Simulation summary

As measured, TmAu2 (I4/mmm) has a volume of 19.69 Å³/atom (diffraction). Within PBE+D3, TmAu₂ [I4/mmm, #139] is found to have a volume of 19.7 Å³ per atom.
In experiments on BaBr2 (Pnma), the volume is 33.90 Å³/atom (diffraction). Within MS2, orthorhombic BaBr2 [Pnma] is found to have a volume of 34.3 Å³ per atom.
Experimentally, MgTiO3 (R-3) has a volume of 10.26 Å³/atom (diffraction). Within r²SCAN, at 300 K with vibrations, ilmenite-type magnesium metatitanate is found to have a volume of 10.4 Å³ per atom.
Experiment gives TiPt (Pm-3m) a volume of 16.26 Å³/atom (diffraction). Within OFR2, alpha-TiPt is found to have a volume of 15.2 Å³ per atom.
Ta₅Ge₃ [I4/mcm, #140] was studied in revPBE, where its volume equals 17.0 Å³ per atom.
Experiment gives I (Cmce) a volume of 41.15 Å³/atom (100 K, diffraction). orthorhombic I [Cmce] was studied in vdW-DF2, where its volume equals 47.4 Å³ per atom.
Experimentally, TiFe (Pm-3m) has a volume of 13.18 Å³/atom (diffraction). Within revPBE, B2 TiFe is found to have a volume of 13.1 Å³ per atom.
In experiments on Tl2BiP2S7 (C2/c), the volume is 25.30 Å³/atom (175 K, diffraction). Tl2BiP2S7 [C2/c] was studied in HSEsol, where its volume equals 25.6 Å³ per atom.
In experiments on UB2 (P6/mmm), the volume is 11.28 Å³/atom (diffraction). Within HSE06, UB₂ (uranium diboride) [P6/mmm, #191] is found to have a volume of 11.1 Å³ per atom.
Experimentally, ZnAs (Pbca) has a volume of 19.46 Å³/atom (100 K, diffraction). CdSb-type zinc monoarsenide was studied in r²SCAN+D3, where its volume equals 19.0 Å³ per atom.
Experimentally, SiP2O7 (P21/c) has a volume of 11.01 Å³/atom (diffraction). Within optB88-vdW, SiP2O7 [Pa-3] is found to have a volume of 11.4 Å³ per atom.
Measurements on CsSnCl3 (Pm-3m) find a volume of 33.35 Å³/atom (diffraction). Within LDA, cubic CsSnCl3 [Pm-3m] is found to have a volume of 31.8 Å³ per atom.